Computed values

Bi5Si3 in Pm-3m; PBEsol; volume: 27.1 Å³/atom
hexagonal CuCaP in P6₃/mmc, (11-20) face, 8.0 Å thin film; optB86b-vdW; ionization energy: 3.81 eV
zircon-type lutetium orthovanadate in I4₁/amd; SevenNet-0 (machine-learned potential); volume: 13.1 Å³/atom; vs measured: volume 12.80 Å³/atom (298 K, diffraction)
orthorhombic V₂HfC₃ in Immm; PBE; density of states within about 0.4 eV of the Fermi level: 0.472 states/eV per atom